DFT results

Within DFT-PBEsol, Cd3Zn3SSe5 [P3m1, no. 156] is found to have an energy of formation of -0.60 eV/atom.

Within DFT-PBE, MgGeO2 [Amm2] is found to have an energy of formation of -1.72 eV/atom.

BaMgTi2O6 [R3m, no. 160] was studied in DFT-r2SCAN, where its energy of formation equals -3.14 eV/atom.

Within r2SCAN+D3(BJ), Zr3SnO8 [Pm-3m, no. 221] is found to have an energy of formation of -3.19 eV/atom.

Within DFT (LDA), Cu2AlGaO4 [P-3m1, no. 164] is found to have an energy of formation of -1.93 eV/atom.

Within PBE+U, GdBS3 [Pna2_1, no. 33] is found to have an energy of formation of -1.51 eV/atom.

Within PET-MAD-S 1.6 (machine-learned potential), Nb2Se8I [I422, no. 97] is found to have an energy of formation of -0.66 eV/atom.

NbAsBr [P3m1, no. 156] was studied in PBE+D3(BJ), where its energy of formation equals -0.45 eV/atom.

Sr2Nb2O7 (strontium pyroniobate) [Cmc2_1, no. 36] was studied in SCAN (remark: doubtful: it includes the strain energy of another functional's geometry), where its energy of formation equals -3.28 eV/atom.

Within DFT (LDA), WMoSe3Te [P3m1, no. 156] (remark: doubtful: it includes the strain energy of another functional's geometry) is found to have an energy of formation of -0.51 eV/atom.

MnTe (manganese(II) telluride) [Cmcm, no. 63] was studied in rSCAN (remark: doubtful: it includes the strain energy of another functional's geometry), where its energy of formation equals -0.43 eV/atom. Experimentally, MnTe (P63/mmc) has a formation enthalpy of -108.7 kJ/mol, or -0.5633 eV/atom (powder, 298 K, EMF with liquid electrolyte).

ScAlP2 [R3m, no. 160] was studied in DFT-PBEsol (remark: doubtful: it includes the strain energy of another functional's geometry), where its energy of formation equals -0.68 eV/atom.

Within DFT-r2SCAN, TlCuMnN2 [P-4m2, no. 115] is found to have an energy of formation of 0.22 eV/atom.

wurtzite SiGe was studied in AM05, where its energy of formation equals 0.04 eV/atom.

Within DFT-r2SCAN, Hf3Nb3C2N4 [C2/m, no. 12] (C2/m-type order, 33% pairs of dissimilar atoms) is found to have an energy of formation of -1.42 eV/atom.

Within rVV10, AsSb3SeTe5 [Cm, no. 8] (remark: doubtful: it includes the strain energy of another functional's geometry) is found to have an energy of formation of 0.00 eV/atom.

Within DFT-r2SCAN, TiCo2 [P6_3/mmc, no. 194] (remark: doubtful: it includes the strain energy of another functional's geometry) is found to have an energy of formation of -0.23 eV/atom.

Tl2ClI [Amm2, no. 38] was studied in rev-vdW-DF2, where its energy of formation equals -0.95 eV/atom.

Within DFT-PBE, Y3AlO6 [R3] is found to have an energy of formation of -3.35 eV/atom.

Hf2TiN2O [I4/mmm, no. 139] was studied in vdW-DF2 (remark: doubtful: it includes the strain energy of another functional's geometry), where its energy of formation equals -1.98 eV/atom.

WMo2ReS8 [Imm2, no. 44] was studied in rev-vdW-DF2 (remark: doubtful: it includes the strain energy of another functional's geometry), where its energy of formation equals -0.88 eV/atom.

MgPtO2 [R-3m, no. 166] was studied in DFT-PBE, where its energy of formation equals -1.45 eV/atom.

Within MACE-MPA-0 (machine-learned potential), ZrN (zirconium mononitride) [P6_3/mmc, no. 194] (initially NiAs-type) is found to have an energy of formation of -1.41 eV/atom. In experiments on ZrN (Fm-3m), the formation enthalpy is -87 kcal/mol, or -1.89 eV/atom (298 K).

WMoO6 [Imma] was studied in DFT-PBEsol, where its energy of formation equals -2.10 eV/atom.

EuPd2Sb2 [P4/nmm, no. 129] was studied in PBE+U, where its energy of formation equals -0.78 eV/atom.

Pb2HfZrO6 [P4mm] was studied in SevenNet-0 (machine-learned potential), where its energy of formation equals -2.53 eV/atom.

Within DFT-PBEsol, sudburyite (palladium antimonide) (P63/mmc before relaxation) is found to have an energy of formation of -0.46 eV/atom.

InGaP2 [Cm] was studied in PET-MAD-S 1.6 (machine-learned potential), where its energy of formation equals -0.43 eV/atom.

Within DFT-PBE, ZrGeSi2O8 [Pm, no. 6] is found to have an energy of formation of -2.44 eV/atom.

NiZn [R-3m, no. 166] was studied in LAK, where its energy of formation equals -0.06 eV/atom.

CdMgV4O8 [F-43m, no. 216] was studied in DFT (LDA), where its energy of formation equals -2.48 eV/atom.

Within DFT-PBE, Bi4O4TeSe [Cmmm, no. 65] (remark: doubtful: it includes the strain energy of another functional's geometry) is found to have an energy of formation of -0.90 eV/atom.